DFT results

Task: estimate the DFT-r2SCAN result for trirutile WCr₂O₆ (spins ferromagnetic).
Answer: magnetic moment per atom 0.67 μB/atom

Q: What does DFT-PBE give for calcite-type ScBO₃ (+1.2% biaxial strain in the (0001) plane)?
A: The atomic volume is 10.4 Å³/atom.
Measurements on unstrained ScBO3 (R-3c) find a volume of 9.93 Å³/atom (diffraction).